* tetragonal Zr4Ag3 (#139): DFT-HSE06 average DOS within approximately ±0.2 eV of the Fermi level 0.450 states/eV per atom
* orthorhombic Hf2TaMoSi2 (#26): SevenNet-l3i5 (machine-learned potential) enthalpy of formation -0.73 eV atom⁻¹
* trirutile Ta2VO6, (100) surface plane, 7.1 Å thick layer: DFT-r2SCAN (remark: not the ground state) surface energy per unit area 1.37 J m⁻²
* V (Pm-3n): MS-PBEl average DOS within approximately ±0.2 eV of the Fermi level 1.275 states/eV per atom
* ZrGa2-type TiAl2, aluminum-site cobalt (site 3 of 3), 1 in every 24 substituted: DFT (LDA) (remark: doubtful: it includes the strain energy of another functional's geometry) substitutional energy 0.40 eV
* rhombohedral Sc4Rh2PdZn (#166), neutral antisite rhodium on the palladium sublattice, simulation box of 32 atoms: DFT-HSE06 average DOS within approximately ±0.4 eV of the Fermi level 0.430 states/eV per atom
* monoclinic Rb2Cu2ZrS4 (#12), (010) surface plane, 5.7 Å thick layer: r2SCAN+rVV10 calculated smallest direct gap 0.855 eV
* orthorhombic ordered CaPb2Te1.5Se1.5 (#47): LAK average volume per atom 33.2 Å³ per atom
* Rh2CoSn (I4/mmm), (100) surface, 8.0 Å film: MS1 (remark: doubtful: it includes the strain energy of another functional's geometry) surface energy per unit area 1.88 J m⁻²
* Ba2Y2Te3SeH2 (Fmmm): DFT-r2SCAN enthalpy of formation -1.57 eV atom⁻¹
* monoclinic HfZr2PtSe8 (#10), selenium-site arsenic (next to 2 Pt and 1 Zr), 1 in every 16 substituted: DFT-r2SCAN (remark: doubtful: it includes the strain energy of another functional's geometry) substitutional energy 1.10 eV
* orthorhombic ordered PbS0.125Se0.875 (#47), neutral sulfur self-interstitial, 32-atom host supercell, chemical potentials taken from the elemental phases: DFT-r2SCAN formation energy E_f 1.38 eV
* B-tantala, neutral hydrogen interstitial, Ta-rich limit, 28-atom supercell: PET-OMat-S (machine-learned potential) formation energy E_f -0.06 eV
* trigonal MgSc3In2 (#164), (10-10) surface plane, 8.6 Å thick layer: DFT-r2SCAN surface energy per unit area 1.25 J m⁻²
* tetragonal FePd8 (#139), (100) surface plane, 8.2 Å thick layer: SevenNet-l3i5 (machine-learned potential) surface energy per unit area 1.38 J m⁻²
* orthorhombic VGaO3 (#63), (110) surface plane, 9.0 Å thick layer: BEEF-vdW (remark: not the ground state) EA 4.94 eV
* ScGeSe3 (Cmc21): r2SCAN+rVV10 average DOS within approximately ±0.2 eV of the Fermi level 0.233 states/eV per atom
* orthorhombic Ta6RhPt5 (#71), neutral vacancy on the tantalum sublattice (next to 7 Pt, 1 Rh and 4 Ta), 36-atom host supercell, chemical potentials taken from the elemental phases: DFT-HSE06 (remark: doubtful: it includes the strain energy of another functional's geometry) formation energy E_f 2.78 eV
* B2 PdCu (Pm-3m): r2SCAN+SOC (remark: doubtful: the average over energy may be far from the value at the Fermi level itself, and can even change the other way) average DOS within approximately ±0.4 eV of the Fermi level 1.017 states/eV per atom
* C3NH5Br (P-1), sheet, 2 layers: HSE06+D3 ionization potential (IP) 7.54 eV
* indium vanadate-I: DD-r2SCANH calculated largest eigenvalue gap in the neighborhood of the Fermi level 5.858 eV, calculated HOMO-LUMO energy gap ΔEHL 5.858 eV
* tetragonal TbTiSi (#129): DFT-PBEsol cell parameter a 3.974 angstrom, c-axis length 7.465 angstrom [observed: a = 4.024, c = 7.574 Å (diffraction)]
* tetragonal Ca2YAg (#99): DFT-PBEsol elastic Debye temperature θD 233.0 K
* Au4Cu4Ge (I4/mmm): PET-MAD-S 1.6 (machine-learned potential) stiffness matrix element C44 35.43 GPa, ν_VRH 0.424, polycrystalline longitudinal elastic wave velocity vl 3.329 km/s, aggregate shear-wave velocity VS 1.212 km/s, elastic Debye temperature θD 166.0 K
* tetragonal Pt2AuZn3 (#123), (110) surface plane, 4.0 Å thick layer: r2SCAN+SOC work function 4.79 eV
* cubic Pd4Al7Co (#227), dopants far apart: DFT-HSE06 (remark: doubtful: it includes the strain energy of another functional's geometry) pairwise interaction energy ΔE_int (positive = repulsive) -0.200 eV
* cubic double perovskite strontium aluminum niobate, strontium-site sodium, 7.14% Na doping: DFT-PBEsol calculated largest eigenvalue gap in the neighborhood of the Fermi level 3.095 eV, calculated HOMO-LUMO energy gap ΔEHL 0.000 eV
* rhombohedral Ga6Ge5 (#167), gallium-site aluminum, 1 in every 36 substituted: MACE-MPA-0 (machine-learned potential) substitutional energy -0.01 eV
* tetragonal ordered In0.25Ga0.5Al0.25P (#111), gallium-site mercury, 1 in every 8 substituted: PET-OMat-S (machine-learned potential) substitutional energy 1.55 eV
* rhombohedral Cu6Al (#166), (11-20) surface plane, 5.2 Å thick layer: DFT-HSE06 average DOS within approximately ±0.2 eV of the Fermi level 0.287 states/eV per atom
* tetragonal Ti5TaIr2 (#115), neutral vacancy on the titanium sublattice (site 1 of 2), 32-atom host supercell, chemical potentials taken from the elemental phases: optPBE-vdW (remark: doubtful: it includes the strain energy of another functional's geometry) formation energy E_f 2.36 eV
* Tl2PdBr4 (P4/mmm), neutral Pd vacancy, 28-atom cell: DFT-r2SCAN avg. 1NN radial relaxation around the defect (+ outward, − inward) 0.382 angstrom, maximum displacement of a host atom from its unrelaxed position 0.382 angstrom